Computed values

Calculations on CsCaSbCl6 in P312, #149 (biaxial ε∥ = +0.5%, (0001) plane) with DD-r2SCANH yield a computed smallest direct gap of 6.001 eV and a median energy of the optical transitions of 10.79 eV.

Calculations on RhAgCu6 in Pmm2, #25 with PBEsol yield a formation energy of 0.1 eV/atom.

With rSCAN, we obtain for PbHg3S4 in P-43m, #215 a computed smallest direct gap of 1.554 eV.

Calculations on Ge2Si5C in P3m1, #156 with PBEsol yield a density of states within about 0.2 eV of the Fermi level of 0.127 states/eV per atom.

With r2SCAN, we obtain for Mg2SnHg2S5 in R3m (at 4 GPa) a change in volume of -4.733 %.

With r2SCAN, we obtain for LiAgC2 in P-6m2 a hole mass (harmonic mean over directions) of 1.296 m_e.

Calculations on rock-salt YN in Fm-3m (+1.5% uniaxial strain along [001], other dimensions held) with QSGW yield a computed smallest direct gap of 1.885 eV. Measurements on unstrained YN (Fm-3m) find a smallest direct gap of 1.45 eV (powder, optical absorption edge).

With HSE06, we obtain for ordered In0.25Ga0.75As0.25P0.25Sb0.5 in I212121, #24 a computed band gap of 0.7 eV.

Calculations on CuGePSe in R3m, #160 (biaxial ε∥ = +1.5%, (10-10) plane) with SevenNet-l3i5 (machine-learned potential) yield an energy relative to the unstrained cell of 2.769 meV/atom and a mean in-plane stress, positive in tension of 1.405 GPa.

With PBEsol+DMFT, we obtain for HfAuNi4 in F-43m a largest lasting moment of a d shell in the paramagnet of 0.103 μB, a largest instantaneous moment of a d shell of 1.012 μB and a mass enhancement of the quasiparticles of 1.539.

With SevenNet-l3i5 (machine-learned potential), we obtain for PbTi2SnO6 in Fm-3m, #225 a shear modulus (Hill average) of 85.02 GPa, a Young's modulus (Hill average) of 219.4 GPa, an elastic constant C11 of 291.2 GPa, an elastic constant C12 of 115.9 GPa, an elastic constant C44 of 83.30 GPa and a Poisson's ratio (Hill average) of 0.290.

Calculations on ZnGeO3 ilmenite (sheared by +1.5% between the [1-100] and [0001] axes) with HSE06 yield a mean distance to the nearest neighbour of 1.894 Å, a shortest distance from Zn to its first shell of neighbours of 1.998 Å and a longest distance from Zn to its first shell of neighbours of 2.010 Å.